compound; space group; system; functional; result; experiment
tetragonal Cu2PS4; I-42m, #121; -; PBEsol; "density of states within about 0.2 eV of the Fermi level 0.859 states/eV per atom; shear modulus (Hill average) 16.40 GPa; Young's modulus (Hill average) 44.06 GPa; elastic constant C11 55.93 GPa; elastic constant C12 33.40 GPa; elastic constant C13 49.41 GPa"; -
cubic MoWHfTa; F-43m, #216; at the lattice parameters of TaNbWMo; LDA; "density of states within about 0.2 eV of the Fermi level 1.015 states/eV per atom; mean Fermi velocity 6.067 10⁵ m/s"; -
orthorhombic Sc2Si; Cmcm, #63; -; r2SCAN; "density of states within about 0.2 eV of the Fermi level 0.502 states/eV per atom; Drude plasma energy (mean over directions) 1.681 eV; resistivity times mean free path, ρλ (mean over directions) 51.15 10⁻¹⁶ Ω m²"; -
trigonal LaBa; P-3m1, #164; at the lattice parameters of BaSr; r2SCAN; density of states within about 0.2 eV of the Fermi level 1.829 states/eV per atom; -
tetragonal Al3Rh2Mn; P4/mmm, #123; -; r2SCAN; "density of states within about 0.2 eV of the Fermi level 0.265 states/eV per atom; spin polarisation near the Fermi level 6.30 %; largest spin moment on one atom 2.992 μB"; -
orthorhombic Nb2Ti2CN3; Amm2, #38; -; r²SCAN+rVV10; density of states within about 0.2 eV of the Fermi level 0.666 states/eV per atom; -
trigonal Pd3Mg2Sb; P-3m1, #164; -; PBEsol; "density of states within about 0.2 eV of the Fermi level 0.372 states/eV per atom; shear modulus (Hill average) 37.45 GPa; Young's modulus (Hill average) 101.5 GPa; elastic constant C11 185.2 GPa; elastic constant C12 86.54 GPa; elastic constant C13 75.06 GPa"; -
tetragonal ordered CaSnAs0.5P0.5; P4mm, #99; -; PBEsol; "density of states within about 0.2 eV of the Fermi level 0.230 states/eV per atom; shear modulus (Hill average) 27.88 GPa; Young's modulus (Hill average) 70.19 GPa; elastic constant C11 83.07 GPa; elastic constant C12 53.89 GPa; elastic constant C13 15.09 GPa"; -
Ca2PtAuN; P4/mmm; on the lattice of Ca2NiAuN; OFR2; density of states within about 0.2 eV of the Fermi level 0.298 states/eV per atom; -
tetragonal ZnFe2Ti3; P4/mmm, #123; under 7.5 GPa pressure; rMS-RPBEl; density of states within about 0.2 eV of the Fermi level 0.336 states/eV per atom; -
cubic AuZr3; Pm-3n, #223; at the lattice parameters of Ti3Au; r²SCAN+SOC; density of states within about 0.2 eV of the Fermi level 0.773 states/eV per atom; -
BaAu2; P6/mmm; on the lattice of BaCu2; LDA; "density of states within about 0.2 eV of the Fermi level 0.449 states/eV per atom; mean Fermi velocity 6.122 10⁵ m/s"; -
ScPdCuGe2; I-4m2; -1.2% biaxial strain in the (001) plane; PBEsol; "density of states within about 0.2 eV of the Fermi level 0.367 states/eV per atom; energy relative to the unstrained cell 2.195 meV/atom; mean in-plane stress, positive in tension -1.879 GPa"; -
cubic IrW3; Pm-3n, #223; -; r2SCAN; density of states within about 0.2 eV of the Fermi level 0.875 states/eV per atom; -
orthorhombic Sn2InAgBa; Imm2, #44; -; GAM; density of states within about 0.2 eV of the Fermi level 0.347 states/eV per atom; -
CaF2-type cobalt disilicide; -; shear strain of +4.5% between the [110] and [001] directions; HSE03; "density of states within about 0.2 eV of the Fermi level 0.278 states/eV per atom; mean Fermi velocity 9.001 10⁵ m/s; energy relative to the unstrained cell 7.985 meV/atom; shear stress 4.287 GPa"; -
tetragonal Al3NiCoRu; P4mm, #99; -; PBEsol; "density of states within about 0.2 eV of the Fermi level 0.401 states/eV per atom; shear modulus (Hill average) 111.6 GPa; Young's modulus (Hill average) 280.4 GPa; elastic constant C11 296.3 GPa; elastic constant C12 141.3 GPa; elastic constant C13 129.2 GPa"; -
orthorhombic Al4PtRu3; Pmmm, #47; -; optB86b-vdW; density of states within about 0.2 eV of the Fermi level 0.542 states/eV per atom; -
cubic TaBaO3; Pm-3m, #221; at the lattice parameters of BaScO3; HSE06; density of states within about 0.2 eV of the Fermi level 0.211 states/eV per atom; -
ScZrAg4Ga2; P-6m2; on the lattice of ScZrPd4Ga2; LDA; density of states within about 0.2 eV of the Fermi level 0.461 states/eV per atom; -
D03 Fe3Ge; -; under uniaxial strain of +1.2% in the [111] direction; WC; "density of states within about 0.2 eV of the Fermi level 0.841 states/eV per atom; mean Fermi velocity 3.349 10⁵ m/s; spin polarisation near the Fermi level -27.99 %; largest spin moment on one atom 2.532 μB"; unstrained Fe3Ge (Pm-3m): ordered moment = 2.2 μB (for Fe, by magnetisation measurements)
tetragonal InPt2TiSr; I-4m2, #119; at the lattice parameters of SrTiPt2Al; vdW-DF3-opt1; density of states within about 0.2 eV of the Fermi level 1.011 states/eV per atom; -
hexagonal InLaSi; P63/mmc, #194; -; WC; density of states within about 0.2 eV of the Fermi level 0.276 states/eV per atom; -
WNi3Cu2; P4/mmm; on the lattice of WNi3Zn2; r2SCAN; "density of states within about 0.2 eV of the Fermi level 0.797 states/eV per atom; Drude plasma energy (mean over directions) 4.787 eV; Drude plasma energy (in the basal plane) 4.908 eV; Drude plasma energy (along c) 4.537 eV; resistivity times mean free path, ρλ (mean over directions) 8.960 10⁻¹⁶ Ω m²; resistivity times mean free path, ρλ (in the basal plane) 8.683 10⁻¹⁶ Ω m²"; -
tetragonal ZnTiSc2; P4/mmm, #123; -; optB86b-vdW; "density of states within about 0.2 eV of the Fermi level 1.106 states/eV per atom; mean Fermi velocity 1.977 10⁵ m/s"; -
cubic ZnPtIrMg; F-43m, #216; -; N12-SX; "density of states within about 0.2 eV of the Fermi level 0.207 states/eV per atom; mean Fermi velocity 12.17 10⁵ m/s"; -
tetragonal Au2YMg2; I4/mmm, #139; -; r²SCAN+SOC; density of states within about 0.2 eV of the Fermi level 0.498 states/eV per atom; -
monoclinic KSeS7; Cm, #8; -; rVV10; density of states within about 0.2 eV of the Fermi level 0.328 states/eV per atom; -
trigonal ordered Nb0.5Ta0.5SiC2; P3m1, #156; -2.4% [11-20] uniaxial strain, lateral dimensions fixed; BEEF-vdW; "density of states within about 0.2 eV of the Fermi level 0.400 states/eV per atom; energy relative to the unstrained cell 8.782 meV/atom; uniaxial stress, positive in tension -9.421 GPa"; -
hexagonal InNb4C2S; P-6m2, #187; -; PBEsol; "density of states within about 0.2 eV of the Fermi level 0.386 states/eV per atom; shear modulus (Hill average) 110.4 GPa; Young's modulus (Hill average) 277.3 GPa; elastic constant C11 322.9 GPa; elastic constant C12 87.83 GPa; elastic constant C13 144.7 GPa"; -
Mn2CoSn; F-43m; -2.4% uniaxial strain along [111]; optB88-vdW; "density of states within about 0.2 eV of the Fermi level 1.343 states/eV per atom; mean Fermi velocity 2.004 10⁵ m/s; spin polarisation near the Fermi level -54.61 %; largest spin moment on one atom 3.093 μB"; -
monoclinic ordered BePbP1.5Sb0.5; C2, #5; at the lattice parameters of Be2Sn2P3Sb; TASK; density of states within about 0.2 eV of the Fermi level 0.046 states/eV per atom; -